BEEF-vdW run on Mn2IrCo2PdGa2 in P4mm, No. 99 finished: average DOS within approximately ±0.4 eV of the Fermi level = 0.459 states/eV per atom, spin polarisation in the vicinity of the Fermi level = 27.15 %, largest atomic spin magnetic moment = 3.493 Bohr magnetons
SOGGA run on CsGdTe2 in P63/mmc finished: largest atomic spin magnetic moment = 6.777 Bohr magnetons
SevenNet-l3i5 (machine-learned potential) run on Mg3HgZn4Se8 in P3m1, No. 156 finished: V/N = 25.9 Å³ per atom
DFT-HSE06 run on Rh3IrAl4 in P4/mmm, No. 123, +2% biaxial strain in the (110) plane, other dimensions held finished: average DOS within approximately ±0.2 eV of the Fermi level = 0.175 states/eV per atom, energy difference ΔE with respect to the unstrained lattice = 16.58 meV atom⁻¹, mean biaxial stress (tension positive) = 9.552 GPa
mBJ run on ordered AlP0.4As0.6 in I-4m2, No. 119, at 4 GPa finished: energy at which optical absorption first reaches 10 per micrometre = 3.952 eV, spectral reflectance at 589 nm = 24.01 %, RI at 589 nm = 2.922, extinction coefficient k at 589 nm = 0.000, RI at 193 nm = 1.731, extinction coefficient k at 193 nm = 3.002
MS2 run on IrSi in Pm-3m finished: average DOS within approximately ±0.2 eV of the Fermi level = 1.143 states/eV per atom, average electron speed at the Fermi level = 3.242 10⁵ m/s
PET-MAD-S 1.6 (machine-learned potential) run on Pd4Cu3Ag2 in Immm finished: V/N = 14.4 Å³ per atom
DFT-HSE06 run on Ti3Si4C7 in R3m, No. 160, +1.6% biaxial strain in the (0001) plane finished: calculated E_gap = 1.60 eV
DFT-PBEsol run on Ba3NiO4 in R-3c, No. 167, +1% biaxial strain in the (0001) plane finished: relative change in the (0001) interplanar spacing = -0.881 %
SG4 run on InGaPSb in P2221, No. 17 finished: calculated E_gap = 0.00 eV
PET-MAD-S 1.6 (machine-learned potential) run on Zr3Nb5Si8 in Pm finished: lowest zone-center optical phonon frequency (negative if imaginary) = 118.2 cm-1
PET-OMat-S (machine-learned potential) run on Au4Pb in I4/mmm, No. 139 (remark: without LO-TO splitting) finished: highest Γ-point phonon frequency = 136 cm-1
r²SCAN+D3(BJ) run on InGa3Tl4Se8 in P3m1, No. 156, +0.5% biaxial strain in the (0001) plane finished: V/N = 28.3 Å³ per atom
DFT (LDA) run on CrSBr in Pmmn, No. 59, on the lattice of CrSCl finished: largest atomic spin magnetic moment = 2.635 Bohr magnetons [lab value: unstrained CrSBr (orthorhombic FeOCl-type, Pmmn): ordered moment = 3.09 μB (for Cr, 1.8 K, neutron powder diffraction)]
BLYP run on In4AlP4Sb in Imm2, No. 44 finished: calculated E_gap = 0.23 eV
DFT-r2SCAN run on LiYbRhSb in F-43m finished: volumetric mass density = 9.306 g/cm^3, average nearest-neighbour interatomic distance = 2.862 angstrom, lattice constant a = 6.610 angstrom, average Yb-site bond length (8 nearest neighbors) = 2.862 angstrom